| formula | space group | case | theory | remark | result | experiment |
|---|---|---|---|---|---|---|
| tungsten digermanide (WGe2) | I4/mmm, tetragonal | (001) surface, 8.2-Å-thick slab | PBEsol | - | surface energy 1.8 J/m² | - |
| ZrLuSb | I4/mmm, tetragonal | (100) surface, 8.5-Å-thick slab | r2SCAN | doubtful: it includes the strain energy of another functional's geometry | surface energy 1.4 J/m² | - |
| In4AsN3 | P-43m, cubic | neutral antisite As on the In sublattice (As_In), 32-atom supercell | PBE | - | mean outward shift of the defect site's first shell of neighbours -0.290 Å; largest shift of a host atom 0.340 Å | - |
| ordered In0.2Ga0.8Sb | Cm, monoclinic | - | PBEsol | - | formation energy -0.1 eV per atom | - |
| BiNbLi2O6 | R3, rhombohedral | - | PBEsol | - | lattice constant a 5.346 Å; lattice constant c 14.29 Å | - |
| L12 PdFe3 | Pm-3m, cubic | - | PBEsol | - | density of states within about 0.2 eV of the Fermi level 1.159 states/eV per atom; mean Fermi velocity 3.038 10⁵ m/s; spin polarisation near the Fermi level -72.69 %; largest spin moment on one atom 2.728 μB | - |
| Sn2GeN4 | P21/m, monoclinic | - | WC | doubtful: it includes the strain energy of another functional's geometry | formation energy 0.1 eV per atom | - |
| MgGeO3 | C2/m | - | HSE06@PBE | - | calculated widest gap near the Fermi level 4.440 eV; calculated gap between filled and empty levels 4.440 eV | MgGeO3 (Pbca): optical gap 5.68 eV (polycrystal, 295 K, diffuse reflectance) |
| anti-rutile dititanium nitride | - | neutral N self-interstitial (N_i), Ti-rich environment, 24 atoms per supercell | PBEsol | - | formation energy 2.7 eV | - |
| PtZrSi2 | Pmn21, orthorhombic | neutral Si vacancy defect (Vac_Si) (next to 4 Pt, 3 Si and 3 Zr), supercell size: 32 atoms, reference: pure elements | MACE-MPA-0 (machine-learned potential) | - | formation energy 0.0 eV | - |
| AlKTe2 | I4/mcm, tetragonal | - | HSEsol | - | calculated band gap 2.4 eV | - |
| ScZnAlO4 | R3m | - | PBE | - | mean electron effective mass 0.32 electron masses | - |
| wurtzite CdTe | P63mc | (10-10) surface, 15.9 Å film | PBEsol | - | ionization potential 5.3 eV | CdTe (F-43m): ionisation energy 5.7 eV |
| Ca2BiNbO6 | Amm2 | Pb substituting for Ca, 1 in 8 | r2SCAN | - | lattice constant a 7.490 Å; lattice constant b 5.992 Å; lattice constant c 9.305 Å; mean distance from the doped site to its 5 nearest neighbours 2.584 Å; change in volume per atom -0.646 % | - |
| MoWC | P21/c, monoclinic | (001) surface, 9.1-Å-thick slab | PBEsol | - | mean distance to the nearest neighbour 2.068 Å; distance between the film's outermost nuclei 7.653 Å; shortest distance between two atoms 2.021 Å | - |
| MgPt2Al | P21 | - | r2SCAN | - | formation energy -0.9 eV per atom | - |
| Ta2O5 | Pmmn | N substituting for O (site 3 of 3), 5% N | PBEsol | - | lattice constant a 3.839 Å; lattice constant b 13.09 Å; lattice constant c 3.872 Å; mean distance from the doped site to its 2 nearest neighbours 1.937 Å; change in volume per atom 0.549 % | - |
| delta-Ni2Al3 | P-3m1 | (0001) surface, 14.8 Å film | PBE | doubtful | density of states within about 0.2 eV of the Fermi level 0.259 states/eV per atom | - |
| GaAl2 | C2/c | (001) surface, 11.5 Å film | PBEsol | - | mean distance to the nearest neighbour 2.850 Å; distance between the film's outermost nuclei 9.666 Å; shortest distance between two atoms 2.834 Å | - |
| ordered GeS0.5Se0.5 | P21/m, monoclinic | isolated sheet, 3-layer stack | rev-vdW-DF2 | - | ionization potential 4.9 eV | GeS0.5Se0.5 (alloy, Pnma): ionisation energy 5.6 eV (XPS) |
| SnGeSiN4 | P21/m, monoclinic | - | LDA | - | bulk modulus 186 GPa | - |
| Al2InGaTe3Se | Immm | (010) surface, 8.8 Å film | r2SCAN | - | surface energy 0.3 J/m² | - |
| Ge5SiAsP5 | - | sheet | PBE0@PBE | - | calculated widest gap near the Fermi level 2.908 eV; calculated gap between filled and empty levels 2.908 eV | - |
| aluminum arsenide (AlAs) | - | - | HSE06@PBE | - | calculated band gap 2.1 eV | band gap 2.15 eV (zincblende, 300 K, indirect, excitonic gap, photoluminescence) |
| SnRb2O2 | P212121, orthorhombic | (100) surface, 8.8-Å-thick slab | PBE | - | mean distance to the nearest neighbour 2.345 Å; distance between the film's outermost nuclei 5.987 Å; shortest distance between two atoms 2.016 Å | - |
| Al2AsP | P-4m2 | - | PET-OMat-S (machine-learned potential) | - | energy of mixing from AlP and AlAs in the F-43m structure 6.631 meV/atom | - |
| rock salt lead telluride | Fm-3m, cubic | (110) surface, 11.5-Å-thick slab | PBEsol | - | ionization potential 4.5 eV | PbTe (Fm-3m): ionisation energy 5 eV (sum of gap and electron affinity) |
| L12 Pt3V | - | (111) surface, 6.7-Å-thick slab | PBEsol | - | mean distance to the nearest neighbour 2.671 Å; distance between the film's outermost nuclei 4.411 Å; shortest distance between two atoms 2.661 Å | - |
| SrInAs | P3m1 | Na substituting for Sr, 25% Na | LDA | - | calculated widest gap near the Fermi level 0.231 eV; calculated gap between filled and empty levels 0.000 eV | - |
| SnSi2 | I4/mmm | neutral Sn-on-Si antisite, 27-atom cell | r2SCAN | doubtful | density of states within about 0.4 eV of the Fermi level 0.401 states/eV per atom | - |
| Bi2Tl | P6/mmm, hexagonal | - | PBE | - | density of states within about 0.4 eV of the Fermi level 0.441 states/eV per atom | - |
| orthorhombic perovskite lanthanum gallate | - | (001) surface, 8.3-Å-thick slab | MACE-MPA-0 (machine-learned potential) | - | surface energy 1.0 J/m² | - |